When tetragonal platinum copper antimonide (Pt₆CuSb) [P4/mmm] (P4/mmm order with 67% unlike pairs) is calculated with hybrid DFT (HSE06) (remark: doubtful: it includes the strain energy of another functional's geometry), the relative energy vs. Fm-3m ordering is 3.276 meV per atom. We ran r2SCAN0 on Ba2SrWO6 [C2/m] (+1.5% biaxial strain in the (010) plane) and found that its computed VBM–CBM gap is 5.33 eV. When rhombohedral Ta-Co-Ir compound Ta₂Co₃Ir [R-3m] is calculated with DFT (LDA) (remark: doubtful: it includes the strain energy of another functional's geometry), the formation energy per atom is -0.28 eV per atom. When tetragonal La₂PtAuGa₄Al₈ [I4/mmm] is calculated with r2SCAN+rVV10, the density of electronic states g(E) within roughly 0.4 eV on either side of the Fermi level is 0.215 states/eV per atom. We ran DFT (PBEsol) on trigonal Mg₃Cd₃S₄Se₂ [P3m1] and found that its static k value is 8.3. When Mg2YAsO6 [R3] is calculated with DFT (LDA), the formation energy per atom is -2.82 eV per atom. We ran WC on orthorhombic scandium niobate [Cmmm] and found that its CBM effective mass is 0.83 m_0. When monoclinic ordered CsK₀.₅Rb₀.₅Se₃ [Cm] is calculated with DFT (r2SCAN), the hole effective mass (harmonic mean over directions) is 2.465 m_0, the G_Hill is 7.89 GPa, the polycrystalline Young's modulus (Hill) is 20.07 GPa, the Poisson's ratio (Voigt–Reuss–Hill average) is 0.271 and the aggregate compressional wave velocity VP is 2.506 km s⁻¹. We ran PBEsol+U on orthorhombic lithium copper iodide (Li₃CuI₄) [Amm2] and found that its computed direct band gap is 3.109 eV. When LaTaO4 [Cmc21] (-1.5% uniaxial strain along [100]) is calculated with DFT (PBEsol), the strain energy is 3.163 meV per atom and the tension-positive uniaxial stress is -4.787 GPa. We ran hybrid DFT (HSE06) on UIr2Ge2 [I4/mmm] (+2% biaxial strain in the (001) plane) (remark: not the ground state; doubtful) and found that its strain energy is 13.19 meV per atom and its average of the two in-plane principal stresses (tension taken as positive) is 5.638 GPa. We ran PET-OMAD-S (machine-learned potential) on tetragonal copper zinc germanium selenide [I-4] and found that its formation energy per atom is -0.34 eV per atom. We ran EAM (force field) on rhombohedral Co-Pt-Ni compound Co₂Pt₂Ni₃ [R-3m] and found that its G_Hill is 59.33 GPa, its polycrystalline Young's modulus (Hill) is 160.6 GPa, its C11 is 281.5 GPa, its C12 is 147.7 GPa, its C13 is 125.0 GPa and its C33 is 286.5 GPa. We ran SevenNet-0 (machine-learned potential) on orthorhombic Nb-Pd compound Nb₅Pd [Cmmm] and found that its G_Hill is 16.56 GPa, its polycrystalline Young's modulus (Hill) is 48.27 GPa, its Poisson's ratio (Voigt–Reuss–Hill average) is 0.457, its aggregate compressional wave velocity VP is 4.863 km s⁻¹, its polycrystalline shear wave velocity is 1.366 km s⁻¹ and its Debye temperature (elastic) is 177.6 K. We ran rigid-ion Morse (force field) on trigonal zinc oxide [P3m1] (+2.4% uniaxial strain along [11-20], other dimensions held) and found that its strain energy is 4.372 meV per atom and its tension-positive uniaxial stress is 4.932 GPa. When trigonal ordered Sn₀.₅₆₂₅Si₀.₄₃₇₅ [P3m1] (+1.5% biaxial strain in the (0001) plane) is calculated with DFT (r2SCAN), the lattice parameter a is 4.340 Å, the c-axis lattice parameter is 28.20 Å, the mass density is 4.567 g/cc, the average nearest-neighbor distance ⟨dNN⟩ is 2.597 Å, the d_min(Si–first shell) is 2.349 Å and the maximum first-shell Si–neighbour separation r_max is 2.643 Å. We ran DFT (PBEsol) on orthorhombic W-Ta compound WTa [Cmme] and found that its computed VBM–CBM gap is 0.00 eV. When trigonal indium selenoiodide [P3m1] (on the lattice of InSeBr) is calculated with HSE06+D3, the computed VBM–CBM gap is 2.07 eV. We ran DFT (r2SCAN) on tetragonal Ce-Pd-In compound Ce₂PdIn₈ [P4/mmm] and found that its magnetization M is 0.18 μ_B/atom. We ran DFT (PBEsol) on Fe5Ga2Si [I4/mmm] (+1.5% biaxial strain in the (001) plane, other dimensions held) and found that its strain energy is 7.570 meV per atom and its average of the two in-plane principal stresses (tension taken as positive) is 7.460 GPa. When Pt3Pd4 [R3] is calculated with r2SCAN+rVV10, the density of electronic states g(E) within roughly 0.2 eV on either side of the Fermi level is 1.803 states/eV per atom. We ran SOGGA on Ni2Ag6In [Immm] (remark: doubtful: it includes the strain energy of another functional's geometry) and found that its formation energy per atom is 0.10 eV per atom. When Cd2HgS2Te [Imm2] is calculated with Stillinger-Weber (force field), the B0 is 55 GPa. In experiments on C10H4F3NO2S (P21/c) at ambient pressure, the volume is 11.35 Å³/atom (120 K, diffraction). We ran r2SCAN+D3(BJ) on monoclinic C₁₀H₄F₃NO₂S [P2₁/c] (at 2 GPa) and found that its mean atomic volume is 9.8 Å³/atom. We ran DFT (PBEsol) on tetragonal Co-Cu-In compound CoCuIn [I4mm] and found that its lowest Γ-point phonon frequency excluding acoustic modes (imaginary reported as negative) is 156.2 1/cm. We ran SG4 on tetragonal ZnIn₂GeAs₄ [I-42m] (on the lattice of ZnIn2SnAs4) and found that its B0 is 48 GPa. When BTe3O3F15 [P63/m] (-1.5% biaxial strain in the (0001) plane) is calculated with TPSSh, the computed VBM–CBM gap is 5.80 eV. We ran DFT (PBEsol) on monoclinic Si₅S₆ [C2/m] and found that its formation energy per atom is -0.22 eV per atom. When orthorhombic Sc₂TaPO₈ [Cmmm] (at 6 GPa) is calculated with DD-r2SCANH, the computed direct band gap is 3.628 eV. In the lab, I (A14, Cmce) at ambient pressure shows a density of 4.933 g/cm³ (X-ray). We ran r2SCAN+D3(BJ) on tetragonal iodine [I4/mmm] (at 2 GPa) and found that its lattice parameter a is 3.171 Å, its c-axis lattice parameter is 6.969 Å, its mass density is 6.016 g/cc, its average nearest-neighbor distance ⟨dNN⟩ is 3.171 Å, its d_min(I–first shell) is 3.171 Å and its maximum first-shell I–neighbour separation r_max is 3.171 Å. When orthorhombic Hf-Ti-Ga compound HfTi₂Ga₄ [Immm] is calculated with MACE-MPA-0 (machine-learned potential), the G_Hill is 57.45 GPa, the polycrystalline Young's modulus (Hill) is 149.1 GPa, the Poisson's ratio (Voigt–Reuss–Hill average) is 0.297, the aggregate compressional wave velocity VP is 5.025 km s⁻¹, the polycrystalline shear wave velocity is 2.699 km s⁻¹ and the Debye temperature (elastic) is 351.4 K. We ran DFT (r2SCAN) on CeNiGe [P63/mmc] and found that its optical absorption threshold at 10 per micron is 0.435 eV, its R(589 nm) is 54.34 %, its RI at 589 nm is 2.884, its k (589 nm) is 3.191, its RI at 193 nm is 2.012 and its k (193 nm) is 2.047.